First-principles data

According to PET-OMAD-S (machine-learned potential), tetragonal rutile stannic oxide (starting from orthorhombic Pnnm) has a mean lattice thermal conductivity at 300 K of 36.90 W/(m K), a lattice thermal conductivity across the c axis at 300 K of 31.17 W/(m K), a lattice thermal conductivity along the c axis at 300 K of 48.36 W/(m K) and a mean lattice thermal conductivity at 300 K with a single isotope of each element of 38.91 W/(m K). In the lab, SnO2 (P42/mnm) shows a thermal conductivity of 0.295 W/(cm K), or 29.5 W/(m K) (ceramic, 338.2 K, 98 wt% SnO2, bulk density 6.5 g/cm3), a thermal conductivity of 55 W/(m K) (rutile, in the basal plane) and a thermal conductivity of 98 W/(m K) (along c, 300 K).